DFT results

formula & space group & case & theory & remark & result & experiment \\
\hline
Zn4Ag & C2/m & neutral Ag vacancy, 30-atom supercell & SG4 & - & density of states within about 0.4 eV of the Fermi energy 0.284 states/eV per atom & - \\
SiP & R3m & sheet, 4 layers & HSE06+D3 & - & calculated E_gap 1.30 eV & bulk SiP (Cmc21): band gap = 1.71 eV \\
barium cobalt tantalate & P-3m1 & neutral Co antisite on the Ta site, supercell size: 30 atoms, reference: pure elements & LDA & doubtful: it includes the strain energy of another functional's geometry & E_f 8.08 eV & - \\
Zn2PBr & I-42d & - & AM05 & - & conduction-band effective mass 0.16 m₀ & - \\